First-principles data

| compound | symmetry | system | observed | method | calculated band gap [eV] |
|---|---|---|---|---|---|
| monoclinic Hg$_3$S$_2$Se | Cc | - | - | r2SCAN+rVV10 | 0.00 |
| trigonal Mo$_2$VTiSe$_4$Te$_4$ | P3m1 | (2,2) superlattice | - | hybrid DFT (HSE06) | 0.00 |
| Sc2C | P-3m1 | - | - | hybrid DFT (HSE06) | 0.00 |
| Cr2Ru2Fe2InGa | P-4m2 | 1 + 1 superlattice | - | DFT (r2SCAN) | 0.00 |
| ZnGa2Se2S2 | P-42m | 2 + 2 superlattice | - | DFT (LDA) | 1.18 |
| orthorhombic Pb$_2$Sb$_2$O$_4$ICl | Amm2 | - | - | rMGGAC | 2.48 |
| cubic ZnNb$_3$ | Pm$\bar{3}$n | - | - | hybrid DFT (HSE06) | 0.00 |
| tetragonal ordered Si$_{0.5}$Sn$_{0.25}$Ge$_{0.25}$ | P$\bar{4}$m2 | (2,2) superlattice | - | hybrid DFT (HSE06) | 0.90 |
| Y4PdPtAl2 | Pmm2 | 1 + 1 superlattice | - | DFT (LDA) | 0.00 |
| tetragonal GaPtSi | P4/nmm | - | - | hybrid DFT (HSE06) | 0.00 |
| rhombohedral Mo$_3$V$_3$Si$_2$ | R32 | (1,1) superlattice | - | hybrid DFT (HSE06) | 0.00 |
| triclinic Al$_2$AuAg | P$\bar{1}$ | (2,2) superlattice | - | DFT (LDA) | 0.00 |
| Ta$_2$CSeTe | - | free-standing 2D crystal, parallel bilayer, Te-on-C stacking | - | r2SCAN+rVV10 | 0.00 |
| PbZnSeTe | - | sheet | - | vdW-DF3-opt1 | 1.28 |
| monoclinic NbTaLa$_2$O$_8$ | Cm | (2,2) superlattice | - | DFT (r2SCAN) | 3.48 |
| tetragonal CoRu$_2$MgC | P4/mmm | - | - | DFT (r2SCAN) | 0.00 |
| tetragonal AgCd$_2$Li$_2$ | P4/m | (1,1) superlattice | - | hybrid DFT (HSE06) | 0.00 |
| tetragonal CrB | I41/amd | - | CrB (orthorhombic, Bf type, Cmcm): band gap = 0 eV (metallic, no gap) | HSE12 | 0.00 |
| monoclinic GaAlCu$_2$Te$_4$ | Pc | (2,2) superlattice | GaAlCu2Te4 (alloy, I-42d): band gap = 1.65 eV (film, optical absorption) | HSEsol | 1.44 |
| monoclinic Ni$_2$Pt$_4$Zr$_3$Hf$_3$ | Pm | (1,1) superlattice | - | hybrid DFT (HSE06) | 0.00 |
| orthorhombic FeWSc | Imma | - | - | v2-sregTM | 0.00 |
| SrCaMgH6 | P-3m1 | 2 + 2 superlattice | - | DD-RSH-CAM | 3.83 |
| monoclinic Mo$_2$Re$_2$TaTi | Pm | (2,2) superlattice | - | TM | 0.00 |
| tetragonal Sr$_4$CaCdN$_2$Bi$_2$ | P4/mmm | (1,1) superlattice | - | AM05 | 0.00 |
| trigonal ZnHg$_5$S$_2$Te$_4$ | P3m1 | - | - | WC | 0.00 |
| Rb2Al2BiAsH2 | Pm, monoclinic | 1 + 1 superlattice | - | hybrid DFT (HSE06) | 1.53 |
| trigonal Cu$_5$In | P$\bar{3}$m1 | - | - | MS-PBEl | 0.00 |
| cubic PbFeNbLi | F$\bar{4}$3m | - | - | DFT (r2SCAN) | 0.94 |
| B2 YMg | - | - | - | TM | 0.00 |
| Ag4Si2TeSSe4 | Pmc21, no. 26 | 2 + 2 superlattice | - | hybrid DFT (HSE06) | 1.38 |
| monoclinic CdZnCa$_2$P$_2$ | Cm | (1,1) superlattice | - | HSE12 | 1.59 |
| Zr2Co2Ni | Immm | - | - | DFT-PBEsol | 0.00 |